Compound, Space group, Case, experimental value, Functional, Remark, Result
6H-ZnS, P63mc, "Ti substituting for Zn (site 1 of 3), 1 in 18", "undoped ZnS (6H, P63mc): band gap 3.84 eV", revPBE0, doubtful, calculated widest gap near the Fermi level 2.445 eV
scheelite-type lutetium vanadate, -, "silver-on-vanadium substitution (Ag_V), sublattice concentration 1/4", undoped LuVO4 (I41/amd): band gap 3.76 eV (optical absorption), mBEEF, -, calculated widest gap near the Fermi level 1.038 eV; calculated gap between filled and empty levels 0.709 eV
O3 Sn1 Zr1, "R-3, No. 148", "neutral interstitial zirconium (Zrᵢ), supercell of 40 atoms", -, rVV10, doubtful, calculated widest gap near the Fermi level 0.893 eV
ordered Ge₀.₉Si₀.₁, "I-4, No. 82", -, -, r2SCAN, -, calculated widest gap near the Fermi level 0.572 eV; calculated gap between filled and empty levels 0.572 eV
Se6 Ti1 Zr2, -, freestanding sheet, -, HISS, -, calculated widest gap near the Fermi level 1.250 eV; calculated gap between filled and empty levels 1.250 eV
scheelite-type lanthanum orthoarsenate, -, -, -, HSE06, -, calculated widest gap near the Fermi level 6.352 eV; calculated gap between filled and empty levels 6.352 eV
Ba2 O9 Sr1 Ti3, "Cmm2, No. 35", -, -, HSE06, -, calculated widest gap near the Fermi level 3.287 eV; calculated gap between filled and empty levels 3.287 eV
zinc-blende ZnTe, -, "tungsten-on-zinc substitution (WZn), sublattice concentration 1/16", undoped ZnTe (F-43m): band gap 2.3 eV (bulk), LDA, -, calculated widest gap near the Fermi level 1.191 eV; calculated gap between filled and empty levels 0.000 eV
N1 O3 Sc3, "P2₁/m, No. 11", "fluorine-on-oxygen substitution (FO) (site 3 of 3), sublattice concentration 1/12", -, HSE06, -, calculated widest gap near the Fermi level 2.308 eV; calculated gap between filled and empty levels 0.000 eV
tetragonal tungstic oxide, "P4/nmm, No. 129", "lanthanum-on-tungsten substitution (LaW), sublattice concentration 1/8", undoped WO3 (monoclinic): band gap 2.6 eV (approximate value), HSE06, "doubtful: a hybrid seldom loses a moment, so this one has probably kept a false state from its start", calculated widest gap near the Fermi level 1.918 eV; calculated gap between filled and empty levels 0.000 eV; net spin moment of the cell 0.000 μB; largest spin moment on one atom 0.031 μB
SrTiSi2O7, Cmcm, "Sb substituting for Si, 1 in 8", -, WC, doubtful, calculated widest gap near the Fermi level 1.609 eV
Ag₂S₂O₇ (silver(I) disulfate), "P-1, No. 2", "copper-on-silver substitution (CuAg) (5-fold site), sublattice concentration 1/8", -, HSE06, -, calculated widest gap near the Fermi level 3.511 eV; calculated gap between filled and empty levels 3.511 eV
InAl2P3, P3m1, -, -, DSH, -, calculated widest gap near the Fermi level 2.128 eV; calculated gap between filled and empty levels 2.128 eV
In1 Se2 Y1, "R-3m, No. 166", -, -, PBEsol, -, calculated widest gap near the Fermi level 0.378 eV; calculated gap between filled and empty levels 0.378 eV
β-trilithium tantalate, -, "germanium-on-tantalum substitution (GeTa), sublattice concentration 1/4", undoped Li3TaO4 (C2/c): smallest direct gap 4.85 eV (diffuse reflectance), GW (G0W0@r²SCAN), -, calculated widest gap near the Fermi level 3.578 eV; calculated gap between filled and empty levels 2.607 eV
TlCl (thallous chloride), "Fm-3m, No. 225", "magnesium-on-thallium substitution (MgTl), sublattice concentration 1/16", "undoped TlCl (CsCl structure, Pm-3m): band gap 3.25 eV (4.2 K, indirect, X6+ to R6-)", r2SCAN, -, calculated widest gap near the Fermi level 2.669 eV; calculated gap between filled and empty levels 0.000 eV
Mg1 S4 Se4 Zn7, "P1, No. 1", "mercury-on-zinc substitution (HgZn) (site 2 of 7), sublattice concentration 1/14", -, evGW0@r²SCAN, -, calculated widest gap near the Fermi level 2.679 eV; calculated gap between filled and empty levels 2.679 eV
Mg2 Pb1 Se4 Sn1, "Pmm2, No. 25", "neutral tin-on-magnesium antisite (SnMg) (site 1 of 2), supercell of 32 atoms", -, r²SCAN+SOC, -, calculated widest gap near the Fermi level 0.310 eV; calculated gap between filled and empty levels 0.310 eV
Ge3 Si2 Sn1, "P-4m2, No. 115", "carbon-on-germanium substitution (CGe) (site 2 of 4), sublattice concentration 1/12", -, CAM-B3LYP, -, calculated widest gap near the Fermi level 2.705 eV; calculated gap between filled and empty levels 2.705 eV
Bi3 O7 Sb1, "P-1, No. 2", "cadmium-on-bismuth substitution (CdBi) (6-fold site), sublattice concentration 1/12", "undoped Bi3 O7 Sb1 (P-1): band gap 2.71 eV (powder, UV-vis diffuse reflectance)", PBEsol, -, calculated widest gap near the Fermi level 2.005 eV; calculated gap between filled and empty levels 0.036 eV
ilmenite-type magnesium metasilicate, -, "germanium-on-magnesium substitution (GeMg), sublattice concentration 1/8", "undoped MgSiO3 (enstatite, Pbca): band gap 8.8 eV (300 K, normal-incidence specular reflectance)", r2SCAN, -, calculated widest gap near the Fermi level 4.535 eV; calculated gap between filled and empty levels 4.535 eV
Al1 In1 Li2 Se4, "I-42m, No. 121", "neutral lithium vacancy defect (VLi), supercell of 40 atoms", -, HSEsol, -, calculated widest gap near the Fermi level 1.994 eV; calculated gap between filled and empty levels 0.000 eV; net spin moment of the cell 1 μB; largest spin moment on one atom 0.132 μB
La2 Mg1 O6 Si1, "I4/m, No. 87", "gold-on-magnesium substitution (AuMg), sublattice concentration 1/4", -, DD-PBE0, doubtful, calculated widest gap near the Fermi level 2.689 eV
Ge1 In2 Mg1 N4, "I-42m, No. 121", -, -, PBEsol, -, calculated widest gap near the Fermi level 0.851 eV; calculated gap between filled and empty levels 0.851 eV
wurtz-stannite Ag₂CdGeS₄, -, "tin-on-germanium substitution (SnGe), sublattice concentration 1/4", "undoped Ag2CdGeS4 (orthorhombic, Pna2_1, Pna21): band gap 2.32 eV", HSE06, -, calculated widest gap near the Fermi level 1.685 eV; calculated gap between filled and empty levels 1.685 eV
Ga7 Te10, "R32, No. 155", "zirconium-on-gallium substitution (ZrGa) (site 1 of 3), sublattice concentration 1/14", -, LDA, -, calculated widest gap near the Fermi level 0.345 eV; calculated gap between filled and empty levels 0.000 eV
Al3 Ga3 P1 Sb5, "Pmm2, No. 25", "arsenic-on-antimony substitution (AsSb) (site 4 of 5), sublattice concentration 1/10", -, r²SCAN0, -, calculated widest gap near the Fermi level 1.806 eV; calculated gap between filled and empty levels 1.806 eV
Hf4ZrSSe9, P3m1, "neutral H interstitial, 45-atom cell", -, r²SCANh, "doubtful: the moment doesn't fit the electron count, so bands are partly filled on this k-mesh", calculated widest gap near the Fermi level 0.737 eV; calculated gap between filled and empty levels 0.000 eV; net spin moment of the cell 0.500 μB; largest spin moment on one atom 0.139 μB
YSc2InN4, C2/m, "Zr substituting for Sc (site 2 of 3), 1 in 12", -, PBEsol, -, calculated widest gap near the Fermi level 0.708 eV; calculated gap between filled and empty levels 0.000 eV
Cu2 K1 Se4 Ta1, "Pm, No. 6", "neutral interstitial oxygen (Oᵢ), supercell of 32 atoms", -, r2SCAN, -, calculated widest gap near the Fermi level 1.765 eV; calculated gap between filled and empty levels 1.765 eV
C3 Sc4, "I-43d, No. 220", "cadmium-on-scandium substitution (CdSc), sublattice concentration 1/16", -, PBEsol, -, calculated widest gap near the Fermi level 0.315 eV; calculated gap between filled and empty levels 0.000 eV
Ba1 Br2 H1, "P2/m, No. 10", "europium-on-barium substitution (EuBa) (10-fold site), sublattice concentration 1/8", -, B3PW91, doubtful, calculated widest gap near the Fermi level 3.803 eV